Simulation summary

Ti3Fe2Co4GaGe2 (P3m1), (0001) surface / r2SCAN / surface energy: 2.1 J/m2
CsTh2Te3 (P-3m1) / r2SCAN / density: 7.15 g/cm³ / energy above competing phases: -12 meV/atom / cohesive energy: 4.60 eV/atom / states at Fermi level: 0.48 per eV per atom
Cd2SnGeN4 (I-4) / r2SCAN / density: 6.86 g/cm³ / energy above competing phases: 75 meV/atom / cohesive energy: 3.54 eV/atom
NdAlO3 (R-3c), interstitial K / r2SCAN, against HSE06's band edges (remark: 4f levels left out) / defect's donor level, below the conduction-band bottom: 1.30 eV / defect's deepest level, from the nearer band edge: 1.30 eV
Mn3Rh4PdAgIn3(001) (I-4m2) / r2SCAN / surface energy: 1.2 J/m2
SnSe2 (P4_2/nmc) / r2SCAN+rVV10 / density: 5.22 g/cm³ / energy above competing phases: 67 meV/atom / cohesive energy: 3.33 eV/atom; vs experiment: SnSe2 (P-3m1): cohesive energy 3.03 eV per atom (heats of formation); SnSe2 (trigonal, P-3m1): density 6.01 g/cm³
BS (R3m) / the study of doping limits (r2SCAN+rVV10, against HSE06's band edges) / p-type doping limit above the valence-band top: -1.98 eV / n-type doping limit below the conduction-band bottom: 0.01 eV / higher doping limit: 0.01 eV
Mg2TaBO6 (Pnma) / HSE06 / calculated least direct gap: 6.09 eV / calculated band gap with spin-orbit coupling: 5.91 eV
ordered ReSe1.5S0.5 (P-1) / r2SCAN+rVV10 / net magnetic moment: 0.0 μB/atom
CsBiHf2S6 (Pnma) / r2SCAN+rVV10 / density: 5.71 g/cm³ / energy above competing phases: -1 meV/atom / cohesive energy: 4.98 eV/atom
Zn2GeO4 (R-3), (21-31) surface / HSE06, as a correction to r2SCAN+rVV10 (remark: about 0.3 eV more on a face of like energy) / ionisation energy by HSE06: 8.29 eV / electron affinity by HSE06 at the most stable face: 4.19 eV
CaZr2WO8 (I-42m) / r2SCAN / formation energy: -3.2 eV/atom
B2 NiBe / r2SCAN / density: 6.48 g/cm³ / cohesive energy: 4.69 eV/atom / states at Fermi level: 0.535 per eV per atom; vs experiment: density 6.25 g/cm³ (B2)
Cs4NbSbS3 (R3m) / DD-RSH-CAM with spin-orbit coupling / calculated excess of the least direct gap over the band gap by DD-RSH-CAM: 0.15 eV
Ta4Co2C (Fd-3m) / r2SCAN / volume: 14 Å³/atom
KCu3S2 (C2/m) / HSE06 / calculated band gap: 1.5 eV; vs experiment: band gap 1.46 eV (powder, UV-vis absorption)
PdPtCdPb(010) (Cmcm), slab: large / RPBE / adsorption energy of H by RPBE: -0.23 eV / adsorption energy of S by RPBE: -0.45 eV / adsorption energy of H less that of S by RPBE: 0.22 eV
Y4HfNb2O12 (C2/m), gap: HSE06, wavelength: 589, thickness: 500 / r2SCAN with independent particles and HSE06's gap, at 589 nm / refractive index at 589 nm, if that lies below the direct gap: 2.19 / birefringence at 589 nm, if that lies below the direct gap: 0.281
Sn2Nb2Se4Cl3 (R3) / optB86b-vdW / density: 4.82 g/cm³ / energy above competing phases: 51 meV/atom / states at Fermi level: 0.29 per eV per atom
YCu8 (R-3m) / r2SCAN / density: 8.17 g/cm³ / energy above competing phases: 12 meV/atom / cohesive energy: 4.04 eV/atom / states at Fermi level: 0.43 per eV per atom
ThHfO4(11-1) (P2/c) / r2SCAN+rVV10 / ionization energy: 6.6 eV
SrAl2ThO6 (I4/mmm) / r2SCAN / formation energy: -3.5 eV/atom
PtGe2 (Pa-3) / r2SCAN / density: 10.11 g/cm³ / energy above competing phases: 111 meV/atom / cohesive energy: 4.70 eV/atom / states at Fermi level: 0.50 per eV per atom
ScZr2Te2 (I4/mmm) / r2SCAN+rVV10 / volume: 26 Å³/atom
Hf3NiAu2Al2Sn (Imm2) / PBEsol / shear modulus: 67 GPa / Young's modulus: 173 GPa
Li3Ag14HBr18 (P31m) / HSE06 / calculated least direct gap: 2.52 eV
LiBaAl3N4 (P-1) / r2SCAN+rVV10 / density: 4.33 g/cm³ / energy above competing phases: 21 meV/atom / cohesive energy: 5.16 eV/atom
MnO2 (Pa-3) / r2SCAN / volume: 8 Å³/atom; vs experiment: MnO2 (P42/mnm): volume 9.24 Å³/atom (diffraction)
Mn2As2O7 (P21/c) / r2SCAN / formation energy: -1.6 eV/atom
CdZn2SiAs2S2 (P-4m2) / r2SCAN / bulk modulus: 72 GPa
ilmenite-type LiTaO3 (R-3), (0001) surface / r2SCAN+rVV10 / ionization energy: 7.0 eV
Co3Mn2O8 (Imm2) / r2SCAN+U / bulk modulus: 164 GPa